Computed values

In experiments on RbBr (Fm-3m), the optical gap is 6.6 eV (lowest absorption peak).
Task: estimate the r²SCAN result for rock-salt RbBr (space group Fm-3m).
Answer: calculated widest gap near the Fermi level 4.887 eV and calculated gap between filled and empty levels 4.887 eV

Task: estimate the PBEsol result for orthorhombic W2MoSi6 (space group Fmmm) (remark: without LO-TO splitting).
Answer: top optical phonon 445 cm-1

Q: What does PBEsol give for the rhombohedral NiGe (11-20) surface (space group R-3m) (9.8 Å thin film)?
A: The mean distance to the nearest neighbour is 2.389 Å, the distance between the film's outermost nuclei is 8.551 Å and the shortest distance between two atoms is 2.268 Å.

Task: estimate the PBEsol result for LiPd4AgAl2 (space group R-3m).
Answer: lattice constant a 4.280 Å and lattice constant c 21.26 Å

Q: What does r²SCAN give for a film, in (110) orientation, of Cu (thickness: approx. 11 Å)?
A: The density of states within about 0.2 eV of the Fermi level is 0.275 states/eV per atom.

Task: estimate the PET-OMAD-S (machine-learned potential) result for the neutral Ti vacancy (site 2 of 2) in rhombohedral Hf2Ti2NbN5 (space group R3m) (40 atoms per supercell, pure elements as reference).
Answer: defect formation energy 2.75 eV

Experimentally, ZrC (Fm-3m) has a mean surface energy of 0.9 J/m².
Task: estimate the PBEsol result for the B1 ZrC (0 0 1) surface (9.4 Å thin film) (remark: doubtful: it includes the strain energy of another functional's geometry).
Answer: surface energy 1.85 J/m2

Q: What does SevenNet-l3i5 (machine-learned potential) give for Hf2MnAs2 (space group Cm)?
A: The shear modulus (Hill average) is 35.16 GPa, the Young's modulus (Hill average) is 92.82 GPa, the highest zone-centre vibration of the computed cell is 258.9 cm⁻¹, the energy of mixing from Mn3As2 and Hf3As2 in the C2/m structure is -80.10 meV/atom, the Poisson's ratio (Hill average) is 0.320 and the longitudinal speed of sound in a polycrystal is 3.539 km/s.

When TiO2 (rutile, P42/mnm) is measured, the mean surface energy is 2.2 J/m² (calorimetry).
Task: estimate the r²SCAN result for the orthorhombic TiO2 (0 0 1) surface (space group Pnma) (13.6 Å thin film).
Answer: surface energy 0.85 J/m2

Q: What does rSCAN give for a Sb atom occupying a Te lattice site (next to 3 Re) in trigonal ReMoS2Te2 (space group P3m1) (1 out of 8) (remark: doubtful: it includes the strain energy of another functional's geometry)?
A: The substitution energy is -0.39 eV.

Q: What does PBEsol give for the (11-20) surface of InGaMgO4 (space group R3m) (8.4 Å film)?
A: The surface energy is 1.24 J/m2.

Task: estimate the PET-OMAD-S (machine-learned potential) result for the orthorhombic Ta2NbSi6 (0 0 1) surface (space group C222) (19.7 Å thin film).
Answer: surface energy 2.29 J/m2

Q: What does PBEsol give for a Cd atom occupying an In lattice site (4-fold site) in monoclinic In2GaAlO6 (space group Cm) (1 out of 6)?
A: The lattice constant a is 12.17 Å, the lattice constant b is 3.129 Å, the lattice constant c is 6.405 Å, the mean distance from the doped site to its 4 nearest neighbours is 2.105 Å and the change in volume per atom is 0.324 %.

Task: estimate the MACE-MPA-0 (machine-learned potential) result for tetragonal Fe2Co3 (space group I4/mmm).
Answer: volume 11.6 Å³/atom

Q: What does r²SCAN give for rhombohedral BaSr4 (space group R-3m)?
A: The lattice constant a is 4.355 Å, the lattice constant c is 53.34 Å, the density is 2.774 g/cm³, the mean distance to the nearest neighbour is 4.311 Å and the shortest distance between two atoms is 4.300 Å.

Task: estimate the r²SCAN result for the chalcopyrite MgSiAs2 (1 1 0) surface (8.4 Å thin film).
Answer: mean distance to the nearest neighbour 2.380 Å, distance between the film's outermost nuclei 7.143 Å and shortest distance between two atoms 2.227 Å

Task: estimate the PBEsol result for monoclinic InGaSc2O6 (space group Cm).
Answer: hole mass (harmonic mean over directions) 2.277 m_e

In experiments on Ge2N2O (Cmc21), a = 9.312, b = 5.755, c = 5.105 Å (time-of-flight neutron diffraction, on the paper's own axes).
Q: What does LDA give for orthorhombic Ge2N2O (space group Cmc21)?
A: The density is 4.646 g/cm³, the mean distance to the nearest neighbour is 1.776 Å, the lattice constant a is 9.264 Å, the lattice constant b is 5.741 Å, the lattice constant c is 5.088 Å and the mean distance from Ge to its 4 nearest neighbours is 1.802 Å.

Task: estimate the PBE result for the (101) surface of HfZr4O10 (space group I4/m) (8.5 Å film).
Answer: ionization energy 6.45 eV

Task: estimate the PET-OMat-S (machine-learned potential) result for an As atom occupying a Si lattice site (site 3 of 5) in orthorhombic W4GeSi7 (space group Amm2) (1 out of 14).
Answer: substitution energy 1.11 eV

Measurements on GaP (F-43m) find a formation enthalpy of -100.4 kJ/mol (zincblende, 298.15 K).
Task: estimate the revPBE result for zinc-blende GaP (space group F-43m).
Answer: energy of formation -0.41 eV/atom

Task: estimate the HSEsol result for a Cl atom occupying an O lattice site (site 1 of 2) in rhombohedral ScBi2FeO6 (space group R3) (dopant: Cl, 16.7%) (remark: not the ground state; doubtful).
Answer: calculated widest gap near the Fermi level 1.972 eV

Task: estimate the PBEsol result for the rosiaite-type SrSb2O6 (10-11) surface (7.0 Å thin film).
Answer: mean distance to the nearest neighbour 2.016 Å, distance between the film's outermost nuclei 5.565 Å and shortest distance between two atoms 1.873 Å

Q: What does SCAN give for a Cu atom occupying a Zn lattice site in tetragonal ZnMn2Se4 (space group I41/amd) (1 out of 4) (remark: doubtful: it includes the strain energy of another functional's geometry)?
A: The substitution energy is 0.74 eV.